Cs₂V₂HF₅ in Amm2, orthorhombic; HSE; calculated band gap 4.04 eV
K₃Au₂O₄ in Cmcm, orthorhombic; r²SCAN; largest atomic moment 0.42 μB; magnetisation 0.00 T; lead of parallel spins over the best other order -20 meV per magnetic atom
LaCrMoO₆ in C2/c, monoclinic; r2SCAN+U; volume 12.7 Å³ per atom
K₂LiAlP₂ in P4̄m2, tetragonal; HSEsol; calculated least direct gap 1.81 eV; density 2.22 g/cm³; energy above competing phases 61 meV/atom
PaO2I in Cmcm; HSE; calculated least direct gap 2.80 eV
NaLa₃HgO₆ in R3̄c, rhombohedral; r2SCANh; calculated least direct gap 3.96 eV; calculated band gap with spin-orbit coupling 3.59 eV; density 7.30 g/cm³; energy above competing phases 148 meV/atom
double perovskite K₂NaGaF₆; HSE; calculated least direct gap 8.83 eV
K2Co(HPO3)2·2H2O in C2/m; r²SCAN; density 2.52 g/cm³; energy above competing phases 64 meV/atom; cohesive energy 4.22 eV/atom
CsNpO₄ in P4/mmm, tetragonal; HSE; calculated band gap 2.47 eV
MnF₂ in P3̄1m, trigonal; r2SCANh; largest atomic moment 4.29 μB; magnetisation 0.51 T; lead of parallel spins over the best other order -26 meV per magnetic atom [measured: MnF2 (P42/mnm): ordered moment = 5.12 μB (for Mn, neutron powder diffraction)]
AcBiTe in Pnma, orthorhombic; r²SCAN; density 8.66 g/cm³; energy above competing phases 39 meV/atom; cohesive energy 4.08 eV/atom
Ba2SrAg3P3 in P-6m2; HSEsol; net magnetic moment 0.00 μB per atom
CaNi(SeO₃)₂ in C2/c, monoclinic; r2SCAN+U; formation energy -1.59 eV per atom
Ca₄SbPO in P4/nmm, tetragonal; r2SCAN+rVV10; density 3.33 g/cm³; energy above competing phases 4 meV/atom; cohesive energy 4.48 eV/atom
ScBeB in P63/mmc, (10-12) surface; r²SCAN; surface energy 1.94 J/m²
HeLaOBr in P4/nmm, tetragonal; r2SCAN+rVV10; calculated band gap 4.59 eV
Cr₂TiN₃ in Immm, orthorhombic; GGA-PBE; largest atomic moment 1.98 μB; magnetisation 0.00 T; size of the spin polarisation at Fermi level 0.0 %; lead of parallel spins over the best other order -56 meV per magnetic atom
Mg₂NiRh₅B₂ in P4/mbm, tetragonal; r²SCAN; formation energy -0.49 eV per atom
Sr₂TiO₄ in P2₁/c, monoclinic; DD-r2SCANH with spin-orbit coupling; excess of the least direct gap over the band gap by DD-r2SCANH 0.04 eV
CoNiSi in P6̄2m, hexagonal; GGA-PBE; density 7.41 g/cm³; cohesive energy 5.22 eV/atom; states at Fermi level 0.86 per eV per atom
CsKPdAs2 in Cmcm; HSEsol; calculated band gap 1.49 eV
TiNi₆Al in P4/mmm, tetragonal; GGA-PBEsol; volume 11.1 Å³ per atom
Li₂WO₄-IV in C2/c, monoclinic; HSE; calculated band gap 5.27 eV [measured: Li2WO4 (R-3): optical gap = 4.1 eV (direct allowed Tauc fit, UV-Vis Kubelka-Munk Tauc plot)]
Bi₂Ge₂Te₅ in P3m1, trigonal; vdW-DF-cx; density 7.27 g/cm³ [measured: Bi2Ge2Te5 (trigonal, P-3m1): density = 7.244 g/cm³ (calculated from lattice parameters)]
NaC₆ in P6/mmm, hexagonal; r2SCAN+rVV10; density 2.18 g/cm³; cohesive energy 6.75 eV/atom; states at Fermi level 0.229 per eV per atom
Li₂BiFe₃O₈ in P4₃32, cubic, compare: mixture; LDA against the same mixture; energy in LDA above the mixture of its competing phases -88 meV per atom
BeMnF₄ in Cmcm, orthorhombic; r²SCAN; density 3.27 g/cm³; cohesive energy 4.93 eV/atom
P₂Se₂S in Cmc2₁, orthorhombic; vdW-DF3-opt2; calculated excess of a free layer's least direct gap over its band gap 0.22 eV; depth of a free layer's highest filled level below the vacuum's 5.86 eV; step in the vacuum level across a free layer 0.34 eV; calculated excess of a free layer's band gap over the crystal's 1.11 eV; net moment of a free layer 0 μB per nm²
LiTiOF₃ in P1, triclinic, metal: Li, role: cathode; r²SCAN; mean voltage with Li down to 1.5 V 1.93 V; capacity for Li down to 1.5 V 419 mAh/g; change of volume with Li down to 1.5 V -13 %
MgCN₂ in R3̄m, rhombohedral; r2SCANh; net magnetic moment 0.00 μB per atom
bischofite (MgCl₂·6H₂O); DD-r2SCANH; excess of the least direct gap over the band gap by DD-r2SCANH 0.02 eV
CeLuIr4Si4 in P4/mmm; GGA-PBE; shear modulus 103.4 GPa; Young's modulus 259 GPa